We ran PET-MAD-S 1.6 (machine-learned potential) on Rb2TaBr6 [Fm-3m] (on the lattice of Cs2TaBr6) and found that its longitudinal acoustic velocity (polycrystalline average) is 1.953 km s⁻¹, its polycrystalline shear wave velocity is 1.156 km s⁻¹ and its Debye temperature (elastic) is 116.7 K.
We ran PET-OMat-S (machine-learned potential) on Ge3Sn2SeTe4 [Cm] and found that its G_VRH is 16.37 GPa, its aggregate Young's modulus Y (VRH) is 41.36 GPa, its ν (Hill average) is 0.263, its longitudinal acoustic velocity (polycrystalline average) is 2.947 km s⁻¹, its polycrystalline shear wave velocity is 1.670 km s⁻¹ and its Debye temperature (elastic) is 178.8 K.
When Ag5Au3 [P2/m] is calculated with PBEsol, the Debye temperature (elastic) is 207.5 K.
When tungsten mononitride [P6_3mc] is calculated with SCAN, the density of states within about 0.4 eV of the Fermi energy is 0.363 states/eV per atom.
When CuCr2Te4 (normal spinel, Fd-3m) is measured, the saturation moment per atom is 0.704 μB. When CuCr2Te4 [Fd-3m] (spins up-up-down-down) is calculated with LDA (VWN), the net magnetic moment μ is 0.00 Bohr magnetons per atom.
When BaAgAlF6 [P312] (at 1.5 GPa) is calculated with AM05, the electron effective mass is 0.61 m0.
We ran RPA@PBEsol on FeCo3 [P-6m2] (remark: doubtful: it includes the strain energy of another functional's geometry) and found that its ΔEf is 0.06 eV atom⁻¹.
When Ru3Ge [P6_3/mmc] is calculated with r2SCAN, the average volume per atom is 13.7 A^3/atom.
We ran PBEsol on Fe4PtPd [F-43m] (-1% uniaxial strain along [001]) and found that its calculated density is 11.88 g cm⁻³, its ⟨dNN⟩ is 2.473 Å, its d_min(Pt–first shell) is 2.737 Å, its distance from Pt to its farthest first-shell neighbor is 2.878 Å and its average transverse strain is 0.338 %.
When TiW2CrN4 [P3m1] (P3m1 order with 4% unlike pairs) is calculated with PBEsol, the net magnetic moment μ is 0.02 Bohr magnetons per atom.
We ran PET-OMat-S (machine-learned potential) on CuCrCl3Br [P1] (remark: not the ground state) and found that its G_VRH is 3.66 GPa, its aggregate Young's modulus Y (VRH) is 8.86 GPa, its maximum zone-centre phonon frequency ω_max of the modelled cell is 377.6 cm^-1, its ν (Hill average) is 0.209, its longitudinal acoustic velocity (polycrystalline average) is 1.849 km s⁻¹ and its polycrystalline shear wave velocity is 1.121 km s⁻¹.
When NiSiS2Se [C2/m] (on the lattice of PdSiS2Se) is calculated with OFR2, the theoretical energy gap is 0.72 eV.
Experimentally, unstrained BaFe2Se4 (I4/m) has an ordered moment of 2.09 μB (for Fe, 2 K, neutron powder diffraction). When BaFe2Se4 [I4/m] (+1.5% biaxial strain in the (001) plane) is calculated with LDA (remark: not the ground state), the density of states within about 0.2 eV of the Fermi energy is 0.859 states/eV per atom and the maximum local spin moment is 0.001 μ_B.
We ran r2SCAN on FeAlGe [I4mm] and found that its average volume per atom is 13.0 A^3/atom.
When BaBiS3 [Pm-3m] is calculated with HSE06, the ΔEf is -0.86 eV atom⁻¹.
We ran vdW-DF3-opt1 on Zr2CoSi3 [P6_3/mmc] and found that its density of states within about 0.4 eV of the Fermi energy is 0.506 states/eV per atom.
When CaMgGe [P-62m] is calculated with r2SCAN, the median optical transition energy E_med is 2.344 eV.
We ran PET-OMat-S (machine-learned potential) on Nb4RuCo4Ni [P4/mmm] and found that its G_VRH is 51.40 GPa, its aggregate Young's modulus Y (VRH) is 141.3 GPa, its elastic tensor component C11 is 225.3 GPa, its elastic tensor component C12 is 179.9 GPa, its elastic tensor component C13 is 158.2 GPa and its elastic tensor component C33 is 252.3 GPa.
We ran PBEsol on Al8N7As [Fmm2] and found that its polycrystalline shear wave velocity is 5.285 km s⁻¹ and its Debye temperature (elastic) is 772.5 K.
We ran mBEEF on ZnRhCo2C [P4/mmm] and found that its density of states within about 0.2 eV of the Fermi energy is 0.314 states/eV per atom, its spin polarization near the Fermi level is -16.88 % and its maximum local spin moment is 0.726 μ_B.
When Be2Zn3S5 [R3m] (-1.2% uniaxial strain along [0001]) is calculated with r2SCAN, the average volume per atom is 17.4 A^3/atom.
When ordered In0.5Ga1.5AsBi [Pmm2] is calculated with PET-OMat-S (machine-learned potential), the ΔEf is -0.08 eV atom⁻¹.
When unstrained UGeSe (UGeTe type, I4/mmm) is measured, the ordered moment is 0.3 μB (for U). We ran PBEsol+SOC on UGeSe [I4/mmm] (+0.5% uniaxial strain along [001]) (remark: doubtful) and found that its density of states within about 0.2 eV of the Fermi energy is 1.448 states/eV per atom, its maximum local spin moment is 1.269 μ_B and its maximum on-site orbital magnetic moment (absolute value) is 1.779 μ_B.
We ran HSE06 on cadmium metatantalate [C2/m] (remark: doubtful) and found that its electron effective mass is 0.90 m0.
We ran r2SCAN on Sc5HfCu4 [P4/mmm] and found that its elastic tensor component C33 is 139.7 GPa, its elastic tensor component C44 is 48.52 GPa, its ν (Hill average) is 0.291, its longitudinal acoustic velocity (polycrystalline average) is 4.983 km s⁻¹, its polycrystalline shear wave velocity is 2.703 km s⁻¹ and its Debye temperature (elastic) is 341.4 K.
When Y3PdZn2 [P4/mmm] is calculated with PBEsol, the average volume per atom is 21.3 A^3/atom.
We ran PBEsol on La2NiSn [Pnma] and found that its ΔEf is -0.61 eV atom⁻¹.
We ran MS-PBEl on Zr5Te4 [I4/m] (+1% uniaxial strain along [100]) and found that its density of states within about 0.2 eV of the Fermi energy is 0.606 states/eV per atom.
We ran r2SCAN on trirutile-type MgBi2O6 and found that its onset energy of strong light absorption (abs. coeff. 10/μm) is 2.149 eV, its reflectance R at λ = 589 nm is 20.23 %, its real refractive index (589 nm) is 2.547, its extinction coefficient k at 589 nm is 0.435, its real refractive index (193 nm) is 1.792 and its extinction coefficient k at 193 nm is 0.692.
We ran PET-OMat-S (machine-learned potential) on Ba2NiAl [R3m] and found that its average volume per atom is 36.0 A^3/atom.
When Mg2Sc2Li [I4/mmm] (+3% biaxial strain in the (100) plane, other dimensions held) is calculated with r2SCAN (remark: doubtful: the average over energy may be far from the value at the Fermi level itself, and can even change the other way), the density of states within about 0.2 eV of the Fermi energy is 0.938 states/eV per atom.
When Fe9Co2Pt [P4/mmm] is calculated with PBEsol, the average volume per atom is 11.5 A^3/atom.